Calculated properties

When Ru$_{2}$SeS$_{3}$ [P2$_{1}$, No. 4] is calculated with strained cells' stresses (r2SCAN+rVV10), the longitudinal elastic modulus (AMSET input) is 344 GPa. In experiments on Ba2ZnWO6 (Fm-3m), the highest zone-centre phonon is 822 cm⁻¹ (powder, Raman). When cubic double perovskite Ba$_{2}$ZnWO$_{6}$ is calculated with r2SCAN0 (remark: without LO-TO splitting), the ω$_{max}$(Γ) is 856 cm⁻¹. We ran an optimally tuned hybrid (PBE-based, with a spin-orbit correction) on AgCdAlTe$_{3}$ [C222, No. 21] and found that its calculated lowest direct band gap minus fundamental band gap from the optimally tuned hybrid is 0.00 eV. When InTi$_{4}$N$_{3}$ [P6$_{3}$/mmc, No. 194] is calculated with r2SCAN, from the Fermi surface, the directionally averaged Drude plasma energy is 1.73 eV.